DFT results

With DFT (PBEsol), we obtain for ordered Ge1.5Si1.5N4 [P-6, No. 174] (-1.5% biaxial strain parallel to (0001)) a lattice strain Δd/d0 of the (0001) planes of 0.716 %.
With DFT-LDA, we obtain for Ni2InSb [Pmn2_1, No. 31] a volume per atom of 15.6 Å³/atom.
With DFT-LDA, we obtain for CaCuO2 [P4/mmm] a near-Fermi-level density of states (DOS, window half-width ≈ 0.2 eV) of 0.184 states/eV per atom and an average vF of 6.503 10⁵ m/s.
With MACE-MPA-0+D3(BJ) (machine-learned potential), we obtain for LiTaN2 [R-3m, No. 166] an elastic stiffness c11 of 332.6 GPa, an elastic stiffness c12 of 94.14 GPa, an elastic stiffness c13 of 36.23 GPa, an elastic stiffness c33 of 292.6 GPa and an elastic stiffness c44 of -25.48 GPa.
With DFT (PBE), we obtain for β-Si3N4 [P63/m] (started as P63) a GH of 120.7 GPa, a VRH Young's modulus of 309.1 GPa, an elastic stiffness c11 of 403.9 GPa, an elastic stiffness c12 of 181.8 GPa and an elastic stiffness c13 of 104.7 GPa. In experiments on Si3N4 (P63/m), the shear modulus is 123 GPa (β), the Young's modulus is 320 GPa (ceramic, 298 K, hot-pressed, density 3.12 g/cm3), the C11 is 433 GPa (single crystal, Brillouin scattering), the C12 is 195 GPa (β, single crystal) and the C13 is 127 GPa (β, single crystal).
Calculations on Ba2ZrTiO6 [P4/mmm, No. 123] (under uniaxial strain of +1.6% in the [001] direction) with DFT (PBEsol) yield an elastic strain energy of 2.789 meV atom⁻¹ and an applied uniaxial stress (σ > 0 for tension) of 4.118 GPa.
Calculations on Au2SnS3 [Imm2, No. 44] with PET-MAD-S 1.6 (machine-learned potential) yield a GH of 12.97 GPa and a VRH Young's modulus of 36.02 GPa.
Calculations on Sc2AlN3 [P-3m1, No. 164] (at 3 GPa) with r2SCAN meta-GGA yield a calculated bandgap energy of 0.77 eV.
With r2SCAN meta-GGA, we obtain for ordered Ga0.5Al0.5P [Cm, No. 8] a ρ of 3.231 g/cc, an average nearest-neighbor distance of 2.362 Å, a cell parameter a of 20.01 Å, a b of 3.854 Å, a unit-cell parameter c of 6.345 Å and a conventional unit cell angle β of 90.00 deg.
Calculations on Pb7SeTe6 [C2/m, No. 12] (+1.6% biaxial strain parallel to (001)) with GFN1-xTB (tight binding) yield an elastic strain energy of 5.331 meV atom⁻¹ and a half-trace of the in-plane stress tensor (compression negative) of 1.800 GPa.
Calculations on AlInGa2O6 [R3, No. 146] with DFT (PBEsol) (remark: doubtful) yield a directional harmonic mean hole mass ⟨1/mh*⟩⁻¹ of 1.709 m0.
Calculations on Pb4C3Ge [Amm2, No. 38] (-3% biaxial strain parallel to (010)) with PET-MAD-S 1.6 (machine-learned potential) yield an elastic strain energy of 15.60 meV atom⁻¹ and a half-trace of the in-plane stress tensor (compression negative) of -3.850 GPa.
Calculations on Ga4Al4N5P3 [Pm, No. 6] with RPBE yield a calculated bandgap energy of 0.00 eV.
With SevenNet-l3i5 (machine-learned potential), we obtain for PbFeO2 [P4/mmm, No. 123] (remark: doubtful: it relaxed to a cell whose proportions differ from the given one's by over 8%; without LO-TO splitting) a maximum zone-center phonon frequency (no LO-TO splitting) of 337 1/cm.
With LAK, we obtain for NbTiGe2Si2 [F222] a near-Fermi-level density of states (DOS, window half-width ≈ 0.2 eV) of 0.263 states/eV per atom.
Calculations on Sn2GeSiO8 [I-4] (-0.8% biaxial strain in the (110) plane) with DFT (PBEsol) (remark: doubtful) yield a directional harmonic mean hole mass ⟨1/mh*⟩⁻¹ of 7.980 m0.
Calculations on InAlPSb [Pmm2, No. 25] (+1% biaxial strain parallel to (001)) with PET-OMat-S (machine-learned potential) yield a lowest optical phonon frequency at Γ (imaginary shown as negative) of 66.55 1/cm.
With r2SCAN meta-GGA, we obtain for Cu2PbO2 [C2/c, No. 15] (-2.25% biaxial strain parallel to (010)) a longest Pb bond length in the first coordination shell of 2.461 Å and a lattice strain Δd/d0 of the (010) planes of 3.220 %.
Calculations on pyrochlore Lu2Zr2O7 [Fd-3m] with DFT (PBE) yield a volume per atom of 13.0 Å³/atom.
With DFT (PBE), we obtain for AgScPBr [R3m] an elastic stiffness c44 of -2.70 GPa.
Calculations on CsAu3O2 [P-3m1, No. 164] (at the lattice parameters of CsAg3O2) with DFT (PBE) (remark: doubtful) yield a CBM effective mass of 0.99 m0.
With optB86b-vdW, we obtain for AgGaSeTe [P4mm, No. 99] a calculated bandgap energy of 0.00 eV.
Calculations on KLaTi2O6 [Amm2, No. 38] with HSEsol yield a calculated bandgap energy of 3.29 eV.
With SCAN, we obtain for B2 AgF (+1% biaxial strain parallel to (001)) a volume per atom of 13.2 Å³/atom. As measured, unstrained AgF (Fm-3m) has a volume of 14.89 Å³/atom (diffraction).